Computed values

| Crystal | Space group | Case | measured | Functional | Calculated band gap [eV] |
|---|---|---|---|---|---|
| Ga2TaAsO8 | Cmmm | -3.6% biaxial strain in the (010) plane | - | r2SCAN+D3(BJ)-ATM+SOC | 2.35 |
| HfNbN2 | Pmm2, no. 25 | - | - | TM | 0.00 |
| fluorite ceria | - | (111) plane strained biaxially by +1% | unstrained CeO2 (fluorite, Fm-3m): band gap = 3.2 eV (single crystal, UV-visible absorption) | DFT-HSE06 | 3.57 |
| Y2HfN3 | P-3m1, no. 164 | - | - | mTASK | 0.00 |
| Mg3Ti4Al | P4/mmm, no. 123 | - | - | PBEsol+DMFT | 0.00 |
| CsTiO6I | P312, no. 149 | - | - | DFT-PBEsol | 1.88 |
| 15R-SiC | R3m | - | band gap = 3.0 eV (15R, indirect) | revPBE0 | 3.61 |
| Sc2Ti2O7 | C2/m, no. 12 | with the lattice vectors of Sc2Si2O7 | - | TASK | 4.62 |